{"formula": "lithium strontium tin sulfide Li2SrSnS4", "sg": "I-42m, No. 121", "case": "at 3 gigapascals", "xc": "r2SCAN meta-GGA", "static dielectric constant": 9.2}
{"formula": "NiO (nickel monoxide)", "sg": "R-3m, No. 166", "case": "+1.2% [0001] uniaxial strain", "xc": "revPBE", "magnetic moment [μB/atom]": 0.00}
{"formula": "YSc2In3N6", "sg": "P3m1", "case": "+2% biaxial strain in the (0001) plane, other dimensions held", "xc": "PET-MAD-S 1.6 (machine-learned potential)", "energy relative to the unstrained cell [meV/atom]": 13.66, "mean in-plane stress, positive in tension [GPa]": 8.366}
{"formula": "CsPbI3 (caesium lead iodide)", "sg": "I4/mcm, No. 140", "case": "+2.4% [100] uniaxial strain", "xc": "DFT (PBEsol)", "lattice constant c [Å]": 12.67, "density [g/cm³]": 5.058, "mean distance to the nearest neighbour [Å]": 3.307, "shortest distance from I to its first shell of neighbours [Å]": 3.161, "longest distance from I to its first shell of neighbours [Å]": 3.168, "mean transverse strain [%]": -0.899}
{"formula": "GaAl3B2P6", "sg": "Cm, No. 8", "case": "biaxial ε∥ = -1.5%, (100) plane", "xc": "DFT (PBE)", "volume [Å³/atom]": 17.1}
{"formula": "Ga2Al2N3P", "sg": "Pmm2, No. 25", "xc": "DFT-LDA", "remark": "without LO-TO splitting", "highest zone-center phonon [cm-1]": 685}
{"formula": "moissanite-6H (carborundum)", "case": "initialized in the P63mc phase", "xc": "Tersoff (force field)", "bulk modulus [GPa]": 241, "observed": "bulk modulus 226 GPa (6H polytype, single crystal, 300 K, single-crystal XRD in diamond anvil cell)"}
{"formula": "Pb4Zr2Sb2O13", "sg": "Imm2, No. 44", "case": "at 9 gigapascals", "xc": "DFT (PBEsol)", "calculated smallest direct gap [eV]": 2.222}
{"formula": "SnSi2", "sg": "I-4m2", "case": "+1.6% biaxial strain in the (110) plane, other dimensions held", "xc": "DFT (PBEsol)", "energy relative to the unstrained cell [meV/atom]": 6.068, "mean in-plane stress, positive in tension [GPa]": 2.413}
{"formula": "scandium aluminum nitride Sc4Al3N7", "sg": "R-3m, No. 166", "xc": "LAK", "calculated smallest direct gap [eV]": 2.299}
{"formula": "potassium indium bromide KInBr2", "sg": "P-3m1, No. 164", "xc": "HSE06@PBE", "calculated smallest direct gap [eV]": 3.476}
{"formula": "InS (indium(II) sulfide)", "sg": "P63/mmc, No. 194", "case": "keeping the InSe lattice", "xc": "HSE06@PBE", "calculated band gap [eV]": 1.10, "observed": "unstrained InS (orthorhombic, Pnnm): band gap 1.9 eV"}
{"formula": "anatase titania", "sg": "I41/amd, No. 141", "case": "-1.5% [001] uniaxial strain", "xc": "GFN1-xTB (tight binding)", "lowest optical phonon at the zone centre (negative if imaginary) [cm⁻¹]": -32.41}
{"formula": "AlB3N4", "sg": "P-43m, No. 215", "case": "+4.5% uniaxial deformation along [111], cell otherwise fixed", "xc": "DFT (PBE)", "energy relative to the unstrained cell [meV/atom]": 26.75, "uniaxial stress, positive in tension [GPa]": 25.21}
{"formula": "Sr2FeCuO6", "sg": "Fm-3m", "xc": "DFT (PBEsol)", "volume [Å³/atom]": 11.0}
{"formula": "Li3PS4 (lithium orthothiophosphate)", "sg": "I-42m, No. 121", "case": "+2% [110] uniaxial strain", "xc": "r2SCAN meta-GGA", "remark": "without LO-TO splitting", "highest zone-center phonon [cm-1]": 533}